{"compound": "monoclinic C4H4O2", "space_group": "P2_1, monoclinic", "system": "under 0.5 GPa", "method": "r²SCAN+D3(BJ)", "mean electron effective mass [electron masses]": 1.73}
{"compound": "SbGaSeTe2", "space_group": "R3m", "method": "r²SCAN+rVV10", "density of states within about 0.2 eV of the Fermi level [states/eV per atom]": 0.105}
{"compound": "monoclinic sodium pyrosilicate", "space_group": "P2/c, monoclinic", "system": "under biaxial strain of +1% in the (001) plane", "method": "r2SCAN", "mean electron effective mass [electron masses]": 0.49}
{"compound": "Sc6WO12", "space_group": "R-3", "system": "-1.2% biaxial strain in the (0001) plane", "method": "r2SCAN", "volume [Å³ per atom]": 11.3, "lab value": "unstrained Sc6WO12 (R-3): volume = 11.64 Å³/atom (diffraction)"}
{"compound": "CsInTlBi", "space_group": "R3m", "method": "PBEsol", "calculated band gap [eV]": 0.00}
{"compound": "MgSn2Cl6", "space_group": "C2/m", "method": "r²SCAN+rVV10", "mean distance from the Cl site to its 3 nearest neighbours [Å]": 2.761}
{"compound": "tetragonal Ru5CoAl4", "space_group": "P4/mmm, tetragonal", "method": "PET-OMat-S (machine-learned potential)", "volume [Å³ per atom]": 13.3}
{"compound": "hexagonal Ba2PtCuSb2", "space_group": "P-6m2, hexagonal", "method": "HSE06", "volume [Å³ per atom]": 29.7}
{"compound": "orthorhombic Ta3NbW2Cu2", "space_group": "Pmm2, orthorhombic", "method": "MACE-MPA-0 (machine-learned potential)", "formation energy [eV per atom]": 0.03}
{"compound": "tetragonal LaFeIrGa2", "space_group": "I-4m2, tetragonal", "method": "MACE-MPA-0 (machine-learned potential)", "remark": "doubtful: it relaxed to a cell whose proportions differ from the given one's by over 8%", "lowest optical phonon at the zone centre (negative if imaginary) [cm⁻¹]": 48.90}
{"compound": "PdNi2", "space_group": "P-3m1", "system": "-0.75% biaxial strain in the (0001) plane", "method": "PET-OMat-S (machine-learned potential)", "volume [Å³ per atom]": 12.4}
{"compound": "Co4Ni", "space_group": "Immm", "system": "-1.6% biaxial strain in the (100) plane", "method": "r2SCAN", "longest distance from Co to its first shell of neighbours [Å]": 2.492}
{"compound": "trigonal InAl5As3P3", "space_group": "P3m1, trigonal", "method": "PBEsol", "volume [Å³ per atom]": 22.4}
{"compound": "monoclinic Se2O", "space_group": "C2, monoclinic", "method": "HSE06+D3", "remark": "doubtful: it relaxed to a cell whose proportions differ from the given one's by over 8%", "elastic Debye temperature [K]": 180.1}
{"compound": "rhombohedral AgRbSn2O3", "space_group": "R-3m, rhombohedral", "method": "HSE06", "density [g/cm³]": 5.502, "mean distance to the nearest neighbour [Å]": 2.300, "lattice constant a [Å]": 6.025, "lattice constant c [Å]": 13.79, "mean distance from the Ag site to its 6 nearest neighbours [Å]": 2.882}
{"compound": "γ-zirconium monohydride", "system": "under biaxial strain of +1.6% in the (001) plane", "method": "LDA", "remark": "doubtful", "mean Fermi velocity [10⁵ m/s]": 3.253}